According to r2SCAN meta-GGA, B1 CNb has a volume of 11.2 Å³ per atom. In experiments on it, the volume is 11.16 Å³/atom (diffraction).

According to PET-OMAD-S (machine-learned potential), KNbSe2 (P63/mmc) (-3% biaxial strain in the (0001) plane) has an energy relative to the unstrained cell of 18.41 meV/atom and a mean in-plane stress, positive in tension of -4.486 GPa.

At the MACE-MPA-0 (machine-learned potential) level, CdLi$_2$O$_7$Ta$_2$ (I4/mmm) shows a lowest optical phonon at the zone centre (negative if imaginary) of -61.19 cm⁻¹.

According to revPBE, ordered Sc$_{0.5}$Ga$_{0.5}$N (P-4m2) (on the lattice of InGaN2) has a computed band gap of 1.59 eV.

According to GGA-PBEsol, ordered Sn$_{0.25}$Si$_{0.75}$C (Amm2) (-0.8% uniaxial strain along [100]) has a lattice constant a of 3.174 Å, a lattice constant b of 6.416 Å, a lattice constant c of 9.102 Å, a density of 4.497 g/cm³, a mean distance to the nearest neighbour of 1.912 Å and a shortest distance from Sn to its first shell of neighbours of 2.070 Å.

According to PET-OMAD-S+D3(BJ) (machine-learned potential), Hf$_3$SSe$_5$ (P3m1) (at 2 GPa) has a volume of 21.2 Å³ per atom.

At the GW (G0W0@PBE) level, tetragonal BaO$_3$Ti (-0.8% uniaxial strain along [001]) shows a computed smallest direct gap of 3.849 eV. Experiment gives unstrained BaO3Ti (tetragonal, P4mm) a smallest direct gap of 3.05 eV (single crystal, 298 K, from k^2 extrapolation, optical absorption edge).

According to GGA-PBE, Bi2VAsO8 (I-4) has a computed band gap of 2.45 eV.